First-principles data

According to MACE-MPA-0 (machine-learned potential), Mg6S5Te in #156 (remark: without LO-TO splitting) has a highest zone-center phonon frequency of 367 cm-1.
According to HSE06@PBE, SiGe in #156 (shear strain of +2.25% between the [1-100] and [0001] directions) has a computed smallest direct gap of 1.099 eV.
At the PBE level, InGaScAlO6 in #8 (+1.5% strain applied along the [010] axis) shows an energy relative to the unstrained cell of 1.948 meV/atom and a uniaxial stress, positive in tension of 3.490 GPa.
At the PBE level, a two-dimensional structure of TeMoO6 (remark: doubtful) shows an electron affinity of 7.92 eV.
According to PET-MAD-S 1.6 (machine-learned potential), Cs4SnPBr3 in #187 (remark: without LO-TO splitting) has a highest zone-center phonon frequency of 336 cm-1.
According to SCAN, tungsten titanium oxide (WTiO4) in #119 has a density of states within about 0.2 eV of the Fermi level of 0.320 states/eV per atom.
According to PBE, Co2NiCu in Pmm2 (-3.6% biaxial strain in the (001) plane) has a net magnetic moment of 0.94 μB/atom.
At the SevenNet-0 (machine-learned potential) level, zirconium manganese cobalt telluride (Zr12MnCoTe4) in #189 (remark: without LO-TO splitting) shows a highest zone-center phonon frequency of 210 cm-1.
As measured, Cd (P63/mmc) at ambient pressure has a volume of 21.59 Å³/atom (diffraction). According to MACE-MPA-0 (machine-learned potential), cadmium (Cd) in #225 (8 GPa) has a volume of 19.7 Å³/atom.
At the PBE level, barium lanthanum niobium oxide (Ba2LaNbO6) in #12 (biaxial ε∥ = -1%, (001) plane) shows an energy relative to the unstrained cell of 1.744 meV/atom and a mean in-plane stress, positive in tension of -1.718 GPa.
According to PBE, HfMoP2 in Imm2 (-0.8% uniaxial strain along [001]) has a longest distance from Hf to its first shell of neighbours of 2.608 Å and a mean transverse strain of 0.224 %.
According to SevenNet-0 (machine-learned potential), strontium hafnium iron oxide (Sr2HfFeO6) in #225 (biaxial ε∥ = -1.6%, (001) plane) has an energy relative to the unstrained cell of -0.908 meV/atom and a mean in-plane stress, positive in tension of -0.071 GPa.